| Formula | Symmetry | System | Theory | Bulk elastic modulus [GPa] | experimental value |
|---|---|---|---|---|---|
| γ′-Ni3Al | Pm-3m | - | r²SCAN | 203 | bulk modulus 173.9 GPa (L1_2) |
| GdURu6C2 | Fm-3m, No. 225 | - | r²SCAN | 241 | - |
| CoBe5 | P-3m1 | - | r²SCAN | 145 | - |
| PdGeS | Pmn21 | - | r2SCAN+rVV10 | 122 | - |
| U5O13 | P2/m, No. 10 | - | r2SCAN+rVV10 | 112 | - |
| Na2InBi | Fm-3m, No. 225 | - | r²SCAN | 26 | - |
| Gd2Cl3 | C2/m, No. 12 | - | r2SCAN+rVV10 | 33 | - |
| Eu2C6S | P-3m1 | - | r²SCAN | 121 | - |
| Cu2MgTiO4 | Pnnm, No. 58 | no spin | r²SCAN | 151 | - |
| Li2SiTeO6 | C222_1, No. 20 | - | r2SCAN+rVV10 | 112 | - |
| Er3Mo2B10 | P2/m, No. 10 | - | GGA-PBE | 204 | - |
| AlB2-type ZrB2 | - | - | r²SCAN | 243 | bulk modulus 240.1 GPa (single crystal, 300 K, rectangular parallelepiped resonance) |
| cubic ReO3 | - | - | r²SCAN | 267 | bulk modulus 200 GPa (isothermal, linear PV fit) |
| U2B2C | R-3m, No. 166 | - | r²SCAN | 188 | - |
| Li6NiCl8 | Fm-3m, No. 225 | - | r2SCAN+U | 31 | - |
| CeCdF6 | P4_2/m, No. 84 | - | r2SCAN+rVV10 | 68 | - |